First-principles data

| formula | symmetry | case | functional | remark | result | observed |
|---|---|---|---|---|---|---|
| (010)-oriented ordered Hf0.5Zr0.5O2 surface | Pmmn | 5.3 Å film | LDA | - | nearest-neighbor distance averaged over all atoms 2.070 Å; film thickness t from the outermost nuclear positions 3.628 Å; shortest interatomic distance 2.016 Å | - |
| rock-salt nickel oxide | - | - | PBE | not the ground state; doubtful | DOS spin polarization near EF -24.83 %; maximum local spin moment 1.506 Bohr magnetons | ordered moment 1.8 μB (for Ni, neutron diffraction) |
| (010)-oriented HfTa2NbO8 surface | Imm2 | 3.5 Å film | r²SCAN | - | work function 5.2 eV | - |
| Y6O8Cl | P1 | close pair | PBE | - | shortest Cl–Cl distance 3.186 Å | - |
| chalcopyrite CuInSe2 | I-42d | (110) surface, 4.1 Å film | LDA | - | electron affinity χ 4.3 eV | CuInSe2 (chalcopyrite, I-42d): electron affinity 4.58 eV (300 K) |
| ordered W0.5Mo0.5O3 | Pm | two-dimensional structure, 2 layers | rVV10 | - | energy of cleavage 0.5 J m-2 | - |
| (10-10)-oriented CoFe surface | R-3m | 5.7 Å film | PBEsol | doubtful | electronic density of states near the Fermi level (within about 0.2 eV) 1.084 states/eV per atom | - |
| B2CTe | P3m1 | sheet, 5 layers | rev-vdW-DF2 | doubtful | work function 3.3 eV | - |
| cubic Laves phase cerium dialuminide | - | neutral Ce vacancy (V_Ce), 24-atom cell | PBEsol | - | average displacement of first-nearest-neighbor atoms away from the defect site -0.008 Å; greatest distance moved by any host atom 0.131 Å | - |
| ordered Sn0.125Si0.375Ge0.5 | P1 | C atom occupying a Ge lattice site (C_Ge) (site 1 of 4), 1 in 16 | r²SCAN | - | substitutional energy 2.0 eV | - |
| (100)-oriented Ni2Cu3 surface | C2/m | 7.2 Å film | SevenNet-l3i5 (machine-learned potential) | - | surface energy 1.9 J m-2 | - |
| alpha-tungsten trioxide | P4/nmm | neutral native W interstitial (W_i), 32-atom cell | r²SCAN | doubtful: the moment doesn't fit the electron count, so bands are partly filled on this k-mesh | net spin magnetization integrated over the cell 3.185 Bohr magnetons; maximum local spin moment 2.168 Bohr magnetons | - |
| SrCo2As2 | I4/mmm | Cu substituting for Co, 1 in 10 | MACE-MPA-0 (machine-learned potential) | - | substitutional energy 0.5 eV | - |
| Ca3Ag3AsP2 | P-6 | - | SevenNet-0 (machine-learned potential) | - | E_form -0.8 eV/atom | - |
| In2MnFeO6 | P-6m2 | Sn atom occupying an In lattice site (Sn_In), 25% Sn | PBE | not the ground state | cell parameter a 3.397 Å; c lattice constant 12.25 Å; average distance from the impurity site to the 6 nearest atoms 2.199 Å; ΔV/V (per-atom volumes) 1.017 % | - |
| In2Ga4As3N3 | Cm | - | PBE | - | mean atomic volume 19 Å3/atom | - |
| Hf4C3N | Cmmm | S substituting for N, 1 in 4 | PBEsol | - | cell parameter a 6.546 Å; lattice parameter b 9.244 Å; c lattice constant 3.269 Å; average distance from the impurity site to the 6 nearest atoms 2.448 Å; ΔV/V (per-atom volumes) 2.684 % | - |
| (001)-oriented ullmannite-type NiSbSe surface | - | 9.0 Å film | WC | doubtful: it includes the strain energy of another functional's geometry | surface energy 0.7 J m-2 | - |
| ordered InSe0.5S0.5 | R3m | two-dimensional structure, 3 layers | LDA (VWN) | - | theoretical minimum vertical band gap 0.768 eV | - |
| MnZnOTe | P3m1 | - | PBE | - | cell parameter a 3.911 Å; c lattice constant 6.244 Å; density ρ 5.298 g/cc; nearest-neighbor distance averaged over all atoms 2.193 Å; shortest interatomic distance 1.965 Å | - |
| TaVO5 | Pmc21 | - | PBE | - | mean atomic volume 16 Å3/atom | TaVO5 (Pnma): volume 16.19 Å³/atom (diffraction) |
| TiNb3 | Fm-3m | - | PBE | - | electronic density of states near the Fermi level (within about 0.4 eV) 1.643 states/eV per atom; G_VRH 21.89 GPa; Hill Young's modulus EH 62.68 GPa; highest Γ-point phonon frequency of the simulation cell 210.6 1/cm; ΔH_mix from the Im-3m end members Nb and Ti 9.004 meV/atom | Ti0.25Nb0.75 (alloy, Im-3m): Young's modulus 104 GPa (298 K, dynamic impact) |
| Ir2B3 | C2/m | (100) surface, 10.5 Å film | r²SCAN | doubtful: it includes the strain energy of another functional's geometry | surface energy 1.4 J m-2 | - |
| Ga4Al3Sb7 | R3m | neutral Ga-on-Sb antisite (site 7 of 7), 42-atom cell, from the pure elements | WC | doubtful: it includes the strain energy of another functional's geometry | energy of formation 1.6 eV | - |